C3H18N9O8Ta (Pc): calculated and measured properties

Volume. Calculations give 9.56 Å³/atom with r2SCAN+rVV10. Experiment gives 9.81 Å³/atom (293 K, diffraction).